DFT results

crystal, space group, system, theory, remark, calculated energy band gap [eV], measured
InGaN2, P3m1, +3% shear strain between [11-20] and [1-100], DFT (PBEsol), doubtful: the gap is so narrow that the bands may be crossed or inverted, 0.1, "In0.5Ga0.5N (alloy, wurtzite, P63mc): band gap = 1.75 eV (film, 295 K, optical absorption)"
S7SeSn3Ti, P3m1, -, HSE06 hybrid DFT, -, 0.9, -
LiMnO2, P2/c, at 4 gigapascals, PBE0, -, 4.0, -
tetragonal BaO3Ti, -, cell parameters taken from PbTiO3, r2SCAN+rVV10+SOC, -, 2.3, "unstrained BaO3Ti (tetragonal, P4mm): band gap = 3.3 eV"
Ga4Al4N7As, Pm, at 4.5 GPa, r2SCAN meta-GGA, -, 0.0, -
AlGa2InP4, Amm2, "ε_biax = -3% in the (100) plane, all other strains zero", GW (G0W0 from PBE), -, 1.8, -
MoTe2, -, sheet, HSE06@PBE, -, 1.6, -
BrF3, Cmc2_1, -, rev-vdW-DF2, -, 2.0, -